PBE gives the (110) facet of orthorhombic TiSnS4 [Imma] (slab thickness = 5.0 Å) a calculated E_gap of 0.71 eV.
PBEsol gives monoclinic InGa2AlAs4 [Cm] a calculated E_gap of 0.36 eV.
PBE gives the (100) facet of tetragonal Ga3P2As [I-4m2] (slab thickness = 7.8 Å) a calculated E_gap of 1.12 eV.
LDA gives monoclinic Bi3SbTe6 [Cm] (remark: doubtful: the gap is so narrow that the bands may be crossed or inverted) a calculated E_gap of 0.09 eV.
GLLB-SC gives orthorhombic GeSi5 [Imm2] a calculated E_gap of 1.02 eV.
PBEsol predicts that TiWAl2Sn2 [Cc] has a calculated E_gap of 0.00 eV.
PBE+D3(BJ) gives Janus SnSSe a calculated E_gap of 0.75 eV. Experimentally, SnSSe (alloy, P-3m1) has a band gap of 1.59 eV (nanostructure, diffuse reflectance).
RPBE predicts that the (010) facet of monoclinic YScN2 [C2/m] (slab thickness = 5.0 Å) has a calculated E_gap of 0.24 eV.